cubic BaMo2O7 (barium dimolybdate) (space group Pa-3) by DFT (r2SCAN) -> mean atomic volume 28.0 A^3/atom
hexagonal HgInPb3Bi (space group P-6), (11-20) facet by DFT (LDA) -> surface energy σ 0.41 J/m2
orthorhombic Cs2AgNiO4 (space group Amm2), temperature: 300, mass of: Ag, mass: 197.0 by Boltzmann equation in the hybrid HSE06, with Ag's mass set to 197 (remark: without scattering by spins) -> HSE06 phonon thermal conductivity in the b direction at room temperature from Boltzmann transport theory with one element's mass artificially altered 0.56 W/m·K, κph parallel to c at room temperature from the Peierls–Boltzmann equation at the HSE06 level, with one element assigned a different mass 4.93 W/m·K
tetragonal Tb2MgGe2H (space group P4/mbm) by phonons alone in r2SCAN, at 300 K -> electron mean free path λ at room temperature (r2SCAN) 7.2 nm
orthorhombic PtSnSe (space group Pbca) by r2SCAN+rVV10 -> enthalpy of formation -0.63 eV/atom
GeN2S2O8F6 (space group P21/c) by rev-vdW-DF2 -> calculated energy band gap 1.95 eV
hexagonal Ti3V2Sn3 (space group P63/mcm), (10-11) facet by DFT (r2SCAN) -> surface energy σ 1.55 J/m2
trigonal As2Te (space group P-3m1) by optB86b-vdW -> ρ 6.18 g cm⁻³, E_compound − E_competing phases 32 meV/atom, D(EF) 0.07 per eV per atom
rhombohedral LuInN2 (space group R-3m) by r2SCAN+rVV10 -> magnetic moment 0.00 μB/atom
monoclinic ordered Zr0.5Ti0.5O2 (space group P2/c) by DFT (r2SCAN) -> mean atomic volume 12.9 A^3/atom
V2W3Si3C (space group P63/mcm) by DFT (r2SCAN) -> mean atomic volume 12.7 A^3/atom
trigonal Sr3HfV2O9 (space group P-3m1), (10-10) facet by DFT (r2SCAN) -> electron work function 3.81 eV
BaSr7Ac8Ga8Ti8O48 (space group F-43m) by PBE0 -> enthalpy of formation -3.06 eV/atom
hexagonal HgB4N4 (space group P-6m2) by DFT (r2SCAN) -> spectral width of the transparent region above the lowest plasmon frequency 2.34 eV, hyperbolic bandwidth 1.55 eV, metric chroma (C*) 36, color coordinate L* 73, CIELAB a* -4, CIELAB yellow-blue coordinate b* 36
trigonal TlSc2PS2 (space group P-3m1), start: r²SCAN, carriers: electrons by G₀W₀@r2SCAN, with spin-orbit coupling where it matters, at 300 K -> conduction-band density of states mass from G₀W₀ 0.82 m_e
NaCuF2 (space group R-3m) by r2SCAN+U -> bulk modulus B0 41 GPa
rhombohedral ordered Hf0.5Zr0.5N (space group R-3m) by DFT (r2SCAN) -> ρph(300 K) along the best-conducting direction (r2SCAN) 17.71 uOhm cm, r2SCAN electrical resistivity anisotropy ratio (max/min) 1.22, phonon-limited resistivity at 77 K from the Ziman formula (r2SCAN) 2.25 uOhm cm, phonon-limited temperature coefficient of resistivity α (r2SCAN, 300 K) 0.409 % per K, r2SCAN Drude scattering time τ at room temperature 4.2 fs, intraband plasma energy at the r2SCAN level 7.88 eV
cubic germanium monotelluride (space group Fm-3m) by HSEsol -> mean atomic volume 25.6 A^3/atom; vs experimental value: volume 27.27 Å³/atom (diffraction)
tetragonal BeAl2SiAs4 (space group I-42m), bands: hse06, direction: fastest, kelvin: 300, field: 100, length: 50 by ensemble Monte Carlo (on r2SCAN's valleys corrected by HSE06) -> electron mobility parallel to the electric field (Monte Carlo) 670 cm2/V·s
orthorhombic RuBe3 (space group Pmmn) by DFT (r2SCAN) -> shear modulus 146 GPa, E 347 GPa
Zr6C5N (space group C2/m) by DFT (r2SCAN) -> ρph(300 K) along the best-conducting direction (r2SCAN) 15.65 uOhm cm
hexagonal Ca2PtInGaAs3 (space group P-6m2) by r2SCAN+rVV10 -> ρ 6.01 g cm⁻³, E_compound − E_competing phases 84 meV/atom, atomization energy per atom 4.05 eV/atom, D(EF) 0.28 per eV per atom
L21 Ni2TaAl by r2SCAN+rVV10 -> calculated energy band gap 0.00 eV; vs experimental value: band gap 0 eV (Heusler, a metal, no gap)
ReTc2Si (space group P4/mmm) by DFT (r2SCAN) -> bulk modulus B0 318 GPa